Compound & Symmetry & Case & Functional & Result & measured \\
\hline
KScGe2O6 & C2/c & (110)-oriented surface & r2SCAN & surface energy γ 0.8 J/m² & - \\
TmCo4B & P6/mmm & - & r2SCAN & mass density 9.56 g/cm³; E_hull (compound itself excluded from the hull) 46 meV/atom; DOS at EF 0.58 per eV per atom & - \\
iron diboride & Pnma & - & r2SCAN & average volume per atom 7 Å3/atom & FeB2 (P6/mmm): volume 8.12 Å³/atom (diffraction) \\
MnZr2Se4 & C2/m & - & r2SCAN & modulus of rigidity 38 GPa; Young's modulus 96 GPa & - \\
Os2Be2Al & P4/mbm & - & OFR2 & mass density 12.82 g/cm³; DOS at EF 0.49 per eV per atom & - \\
Zr3Rh3Ga & Cmcm & - & r2SCAN & r2SCAN resistivity of a square wire of width 8 nm at 300 K 37.2 μΩ·cm & - \\
TlCrTeO6 & P-31c & - & r2SCAN+U with the gap of HSE06, with independent particles & film k at 365 nm 0.27; optical constant n of the film at a wavelength of 365 nm 2.55 & - \\
bismuth triselenide & R-3m & - & HSE06+D3 & calculated minimum vertical gap between the valence and conduction bands 0.58 eV; mass density 7.98 g/cm³; E_hull (compound itself excluded from the hull) -63 meV/atom & band gap 0.3 eV (quintuple-layer structure, ARPES), density 7.27 g/cm³ (solid at its melting point) \\